Simulation summary

PBE gives a two-dimensional structure of ordered Sn0.5Ge0.5Sb2Te4 (+1% uniaxial strain along the shortest lattice vector) a CBM depth below vacuum of 4.30 eV. PBE predicts that Al2Ru (#164) has a volume per atom of 15.0 Å^3/atom. PBEsol gives ordered Sn0.5Ge0.5O2 (#65) a volume per atom of 10.8 Å^3/atom. PET-OMat-S (machine-learned potential) gives F4NiRbTl (#107) a lowest optical phonon frequency at Γ (imaginary shown as negative) of 43.45 cm^-1. PBE predicts that Cr3Dy2Ge12Mn9 (#3) has a volume per atom of 14.6 Å^3/atom. In experiments on WSi2 (hexagonal, P6222), the band gap is 0.4 eV (film, from temperature dependence of resistivity, resistivity versus temperature). HSEsol predicts that hexagonal WSi2 (P6222) has a calculated Eg of 0.45 eV. LDA gives a two-dimensional structure of ordered W0.5Mo0.5O3 (both in-plane lattice constants changed by -1.5%) a strain-induced change in total energy of 6.728 meV/atom and a mean in-plane stress (σxx + σyy)/2 (negative in compression) of -4.260 N/m. PBE gives YSc2AlN4 (Cmme) a directional harmonic mean hole mass ⟨1/mh*⟩⁻¹ of 0.365 m₀ and a total-energy difference E − E(ordered I4/mmm) of 29.08 meV/atom. LDA predicts that ordered Sn0.4Ge0.6Se0.8Te0.2 (#107) has a formation energy per atom of -0.26 eV per atom. revPBE predicts that Sr2CaTi2O7 (I4mm) has a directional harmonic mean hole mass ⟨1/mh*⟩⁻¹ of 1.380 m₀. GW (G0W0@PBE) predicts that AlB3N4 (#187) has a calculated direct band gap of 4.792 eV. r2SCAN gives ordered Ba0.5Ca0.5HfO3 (#123) a density ρ of 7.509 g/cc, an average nearest-neighbour interatomic distance of 2.213 Å, a cell length a of 4.116 Å, a c-axis lattice parameter of 8.229 Å and an avg. NN distance at the Ca site (12 neighbors) of 2.870 Å. GLLB-SC predicts that Cd3ZnTe2Se2 (Amm2) (-3.6% uniaxial strain along [001]) has a directional harmonic mean hole mass ⟨1/mh*⟩⁻¹ of 0.244 m₀. PBE gives CGd3Sb (#221) a maximum site-projected spin moment of 6.830 Bohr magnetons. rev-vdW-DF2 gives Ge2SbGaTe5 (P3m1) (+2.4% biaxial strain in the (0001) plane) a strain-induced change in total energy of 6.093 meV/atom and an average in-plane normal stress (+ tensile, − compressive) of 1.420 GPa. PET-OMAD-S (machine-learned potential) predicts that ordered Mo0.5W0.5N (#187) (6% unlike-species pairs, P-6m2 ordering) has an energy difference ΔE with respect to the P-6m2 arrangement having 12% dissimilar-atom pairs of 2.207 meV/atom. optB88-vdW predicts that CaIn2 (#194) has a N(E) within ~0.4 eV of EF of 0.196 states/eV per atom. PBEsol gives β-quartz O2Si (-2.4% equibiaxial strain in (11-20)) (remark: doubtful) a directional harmonic mean hole mass ⟨1/mh*⟩⁻¹ of 2.512 m₀. r2SCAN predicts that LaLi2 (#227) has a N(E) within ~0.2 eV of EF of 1.234 states/eV per atom. MACE-MPA-0+D3(BJ) (machine-learned potential) gives BaGaLaO4 (#107) (-1.5% uniaxial strain parallel to [001]) a strain-induced change in total energy of 1.575 meV/atom and a stress along the uniaxial loading direction (positive for tension) of -2.411 GPa. PBE gives CNbV (#156) a formation energy per atom of -0.48 eV per atom. PBE predicts that vacancy-ordered double perovskite Cl6Cs2Sn (remark: doubtful) has a directional harmonic mean hole mass ⟨1/mh*⟩⁻¹ of 2.283 m₀. Measurements on AgPt3 (Pm-3m) find a volume of 14.83 Å³/atom (diffraction). PBEsol predicts that L12 AgPt3 (Pm-3m) has a volume per atom of 15.3 Å^3/atom. GW (G0W0@PBE) gives In2Al3As5 (R3m) (+3% biaxial strain in the (0001) plane) a calculated Eg of 1.31 eV.